r2SCAN+rVV10 run on trigonal tungsten hexaazide [P-3] finished: K0 = 12 GPa
r2SCAN run on tetragonal Y7In3O2 [I4/mmm] finished: mass per unit volume = 5.82 g/cm^3, E_hull (compound itself excluded from the hull) = 41 meV/atom, crystal binding energy relative to isolated atoms = 4.88 eV atom⁻¹, density of states at the Fermi level = 0.45 per eV per atom
r2SCAN+rVV10 run on triclinic Bi2Mn4O17 [P-1] finished: heat of formation = -1.18 eV atom⁻¹
r2SCAN, against HSE06's band edges run on monoclinic Be2Ge2AsP3 [C2], Si-on-P substitution finished: energy separation between the deepest defect level and the nearest band edge = 0.25 eV, acceptor transition level relative to the valence band maximum = 0.25 eV, classical barrier for nonradiative carrier capture = 3.14 eV, acceptor-related photoluminescence band maximum ħω_max = 1.13 eV
PBEsol run on rock-salt strontium oxide finished: net magnetic moment μ = 0.00 μB per atom
r2SCAN run on KSn2Ge3 [Amm2] finished: net magnetic moment μ = 0.00 μB per atom
HSE06 run on MgCdO2 [R-3m] finished: net magnetic moment μ = 0.00 μB per atom
r2SCAN run on tetragonal CaGa [I4_1/amd] finished: mean atomic volume = 26.1 Å³ per atom
r2SCAN+rVV10 run on CsSb [Cmcm], (150) surface finished: surface formation energy = 0.29 J m⁻²
HSE06 run on rhombohedral Mg8HfSi7F48 [R-3] finished: calculated band gap Eg = 10.16 eV
r2SCAN+rVV10 run on rhombohedral Rb2Sr3Si4Te4O24 [R-3] finished: mass per unit volume = 4.91 g/cm^3, E_hull (compound itself excluded from the hull) = 35 meV/atom, crystal binding energy relative to isolated atoms = 5.09 eV atom⁻¹
r2SCAN run on monoclinic HfTeCl3 [P2/c] finished: K0 = 8 GPa
r2SCAN+rVV10 run on tetragonal thallium gallium diselenide [I4/mcm] finished: modulus of elasticity in shear = 18 GPa, Young's modulus = 46 GPa
r2SCAN+rVV10 run on NaSc6RuI12 [R3] finished: mass per unit volume = 4.46 g/cm^3, E_hull (compound itself excluded from the hull) = 46 meV/atom, crystal binding energy relative to isolated atoms = 3.78 eV atom⁻¹
r2SCAN+rVV10 run on monoclinic InNbMoO7 [P2_1/m] finished: heat of formation = -2.29 eV atom⁻¹
r2SCAN run on rhombohedral Pt2CuSn4 (0001) [R-3m] finished: work function = 4.05 eV
r2SCAN run on orthorhombic AgCu2PS4 (230) [Pmn2_1] (remark: perhaps lowered by a distortion) finished: surface formation energy = 0.29 J m⁻²
r2SCAN+rVV10 run on orthorhombic TlTa7Mo2N10 [Pmn2_1] finished: mean atomic volume = 11.5 Å³ per atom
r2SCAN run on La2ZnGeO2 [P63/mmc] finished: heat of formation = -2.36 eV atom⁻¹
r2SCAN run on CdAl3PbAs5 [R3m], neutral Cd vacancy, Cd-rich finished: formation energy E_f = 0.03 eV
r2SCAN run on trigonal NaTi5O3 (0001) [P-3m1] finished: surface formation energy = 0.58 J m⁻²
r2SCAN run on ScRh2Sb [I4/mmm], (112) surface finished: work function = 3.93 eV
r2SCANh run on Y11Al23Ge2N36 [P1] finished: calculated E_gap with SO coupling = 1.55 eV, mass per unit volume = 4.22 g/cm^3, E_hull (compound itself excluded from the hull) = 121 meV/atom
r2SCAN+rVV10 run on HgGa2S3Br2 [Amm2] finished: mean atomic volume = 25.0 Å³ per atom
r2SCAN run on MnN [I4/mmm] finished: net magnetic moment μ = 0.00 μB per atom
HSE06 run on cubic NaBaSnTaO6 [F-43m] finished: heat of formation = -2.48 eV atom⁻¹
HSE06 run on hexagonal ordered Mg0.75Zn0.25O [P6_3/mmc] finished: net magnetic moment μ = 0.00 μB per atom
r2SCAN+rVV10 run on rhombohedral KBiSe2 [R-3m] finished: mean atomic volume = 29.9 Å³ per atom; vs measured: volume 30.22 Å³/atom (298 K, diffraction)
r2SCAN run on trigonal Ti9Sn4C6 [P-3m1] finished: K0 = 152 GPa
G₀W₀@r2SCAN (with r2SCAN's spin-orbit coupling added) run on MgHgSn2As4 [I-4] finished: calculated spin-orbit-corrected G0W0 minimum direct gap = 0.31 eV, calculated direct QP gap minus fundamental QP gap (G_0W_0, SOC included) = 0.00 eV
DD-RSH-CAM with spin-orbit coupling run on cubic Zr2Ru3OsSi2 [Pn-3m] finished: calculated band gap Eg = 0.66 eV
r2SCAN run on orthorhombic PdZn2 [Fddd] finished: net magnetic moment μ = 0.00 μB per atom